In experiments on LaV2Al20 (Fd-3m), the Debye temperature is 430 K (CeCr2Al20-type cubic, powder, calorimetric, heat capacity). Calculations on LaV2Al20 (Fd-3m) with HSE06 yield a Debye temperature T_D of 560 K. In the lab, CdMoTeO6 (P-421m) shows a band gap of 3.59 eV (tetragonal). With r²SCAN0, we obtain for cadmium telluromolybdate (P-42_1m) a calculated minimum direct band gap of 5.59 eV. When SmAlO3 (Pnma) is measured, the formation enthalpy is -1790 kJ/mol (perovskite, 298 K). Calculations on samarium aluminate (Pnma) with PBE+D3 yield a formation enthalpy of -3.36 eV atom⁻¹. In the lab, MgTe (P63mc) shows a formation enthalpy of -208 kJ/mol (powder, tabulated experimental enthalpy). With PBE, we obtain for wurtzite magnesium telluride a formation enthalpy of -0.88 eV atom⁻¹. With HSE06, we obtain for rubidium chlorate (R3m) a calculated minimum direct band gap of 7.19 eV. Experiment gives Re (P63/mmc) a C33 of 682.7 GPa (single crystal, 300 K), a C44 of 161 GPa (hexagonal, single crystal, 298 K) and a C66 of 171.4 GPa (hexagonal, single crystal, 298 K). With BEEF-vdW, we obtain for hcp rhenium an elastic stiffness coefficient c33 of 661 GPa, an elastic stiffness coefficient c44 of 153 GPa and an elastic stiffness coefficient c66 of 173 GPa. Measurements on MoSe2 (P63/mmc) find a formation enthalpy of -234.4 kJ/mol, or -0.8098 eV/atom (298 K, fluorine combustion calorimetry). With revTPSS, we obtain for 2H-molybdenum diselenide a formation enthalpy of -0.71 eV atom⁻¹. Experimentally, EuB6 (Pm-3m) has a C11 of 415 GPa (single crystal, 200 K, ultrasonic) and a C12 of 42 GPa (single crystal, 200 K, ultrasonic). With BEEF-vdW, we obtain for europium hexaboride (Pm-3m) an isotropic shear modulus of 107 GPa, an E_iso of 260 GPa, a polycrystalline Poisson's ratio ν of 0.211, an elastic stiffness coefficient c11 of 428 GPa, an elastic stiffness coefficient c12 of 10.6 GPa and an elastic stiffness coefficient c13 of 10.6 GPa. Experiment gives BaMn2Sb2 (I4/mmm) an ordered moment of 3.83 μB (for Mn, at 6 K, by neutron diffraction, on a single crystal). With PBE0, we obtain for BaMn2Sb2 (I4/mmm) a μ_spin(Mn) of 4.41 μ_B. Experiment gives Mn5Si3O12 (Ia-3d) a volume of 10.40 Å³/atom (diffraction). With rev-vdW-DF2, we obtain for Mn5Si3O12 (Ia-3d) a volume of 10.3 Å³/atom. Measurements on TiB (Pnma) find a formation enthalpy of -160.25 kJ/mol (298 K). Calculations on B27-titanium monoboride with vdW-DF2 yield a formation enthalpy of -0.69 eV atom⁻¹. With HSEsol, we obtain for Zr5Sn3 (P6_3/mcm) a volume of 22.0 Å³/atom.